| Crystal | Symmetry | System | Theory | Remark | Result | measured |
|---|---|---|---|---|---|---|
| rhombohedral La2MgO6Zr | R-3, no. 148 | - | SCAN | - | energy of formation -3.70 eV per atom | - |
| tetragonal Cs4LiNa3Se4 | I-42m, no. 121 | - | r2SCAN | - | mean electronic relative permittivity 3.807; long-wavelength refractive index (mean over directions) 1.951; birefringence (extraordinary less ordinary index) -0.019 | - |
| hexagonal NbTe | P63/mmc, no. 194 | - | HSE06 | - | lowest optical phonon at the zone centre (negative if imaginary) 118.2 cm⁻¹ | - |
| tetragonal AlCo | P4/mmm, no. 123 | - | r2SCAN | - | resistivity at 300 K 3.4 μΩ cm | AlCo (Pm-3m): resistivity 14 μΩ cm (295 K) |
| hexagonal FrTe2Y | P63/mmc, no. 194 | - | HSE06 | - | computed band gap 2.05 eV | - |
| KY2FeO6 | R-3 | - | PBEsol | - | elastic constant C44 31.99 GPa; largest spin moment on one atom 2.193 μB; Poisson's ratio (Hill average) 0.249; longitudinal speed of sound in a polycrystal 5.254 km/s; transverse speed of sound in a polycrystal 3.038 km/s; elastic Debye temperature 418.9 K | - |
| tetragonal NbSnTa | I4mm, no. 107 | - | WC | doubtful: it includes the strain energy of another functional's geometry | energy of formation -0.09 eV per atom | - |
| hexagonal GaNaSi | P63/mmc, no. 194 | - | r2SCAN | - | volume 22.6 Å³ per atom | - |
| trigonal ClI2K3 | P-3m1, no. 164 | - | MACE-MPA-0 (machine-learned potential) | - | shear modulus (Hill average) 6.77 GPa; Young's modulus (Hill average) 17.30 GPa; elastic constant C11 21.41 GPa; elastic constant C12 8.28 GPa; elastic constant C13 9.46 GPa; elastic constant C33 19.09 GPa | - |
| wurtzite ZnTe | P63mc | +1.5% uniaxial strain along [11-20] | LDA | - | volume 26.9 Å³ per atom | unstrained ZnTe (P63mc): volume 27.59 Å³/atom (diffraction) |
| orthorhombic AlCr2Fe | Pmmm, no. 47 | -2.4% isotropic strain within the (001) plane | PBEsol | - | lowest optical phonon at the zone centre (negative if imaginary) 109.0 cm⁻¹ | - |
| Mg2GeSiAs4 | I-42m | - | PBEsol | - | lowest optical phonon at the zone centre (negative if imaginary) 63.50 cm⁻¹ | - |
| B1 OSr | - | external pressure of 4 GPa | rigid-ion Morse (force field) | - | volume 16.3 Å³ per atom | OSr (Fm-3m) at ambient pressure: volume 17.19 Å³/atom (298 K, diffraction) |
| triclinic Ge2Li3NaSe8Zn2 | P1, no. 1 | - | HSE06 | - | computed band gap 2.85 eV | - |
| orthorhombic Cs2PtS2 | Immm, no. 71 | - | r2SCAN | - | energy of formation -1.12 eV per atom | - |
| AgLiIn2Se4 | I-4 | - | PBEsol | - | mean electron mass 0.11 electron masses | - |